Calculated properties

* SnSi5 in P3m1, trigonal: DFT-PBE (remark: doubtful: the gap is so narrow that the bands may be crossed or inverted) calculated band gap Eg 0.10 eV
* Pb3Ge2Si in P3m1, trigonal, (11-20) face, 9.0 Å film: PW91 (remark: doubtful) density of electronic states g(E) within roughly 0.2 eV on either side of the Fermi level 0.144 states/eV per atom
* WHfO5 in Pm, monoclinic: DFT-PBE atomic volume 14.0 Å³ per atom
* LiBGeO4 in I-4, tetragonal, (100) face, 9.0 Å film: DFT-PBEsol average nearest-neighbor distance 1.568 Å, slab thickness between the outermost nuclei 8.164 Å, minimum atomic pair distance r_min 1.441 Å
* MgS, (001) surface slab, about 10 Å thick, with Mn for the outermost Mg: DFT-PBE total magnetic moment per atom 1.22 Bohr magnetons per atom
* TaNbN2 in P-6, C substituting for N, 16.7% C: DFT-PBE density of electronic states g(E) within roughly 0.4 eV on either side of the Fermi level 0.129 states/eV per atom
* Sb2Se2S, atomically thin sheet: HSE03 calculated band gap Eg 1.48 eV
* SnPb2SeTe2 in P-3m1, trigonal, (10-10) face, 11.8 Å film: DFT (LDA) surface energy 0.50 J m-2
* CaHCl in P6_3/mmc, hexagonal, (11-20) face, 3.8 Å film: HSE06@PBE CBM depth below vacuum 1.78 eV
* PtTe in R-3m, rhombohedral, atomically thin sheet, 4 layers: DFT (r2SCAN) vacuum work function 4.71 eV
* AlSb in F-43m, cubic, (110) face, 13.2 Å film: hybrid DFT (HSE06) valence band maximum below the vacuum level 5.27 eV [measured: ionisation energy 5.22 eV ((110) face)]
* Ta2O5 in Cmmm, (010) surface, 13.0 Å film: revPBE (remark: doubtful: it includes the strain energy of another functional's geometry) surface energy 0.37 J m-2